Simulation summary

formula; symmetry; case; experimental value; functional; cell volume per atom [A^3/atom]
pyrochlore La2Zr2O7; -; (111) biaxial strain, ε = +1.2%; unstrained La2Zr2O7 (Fd-3m): volume 14.35 Å³/atom (diffraction); PBEsol; 14.3
C2HgN2Se2; C2/m; -; -; LDA; 18.3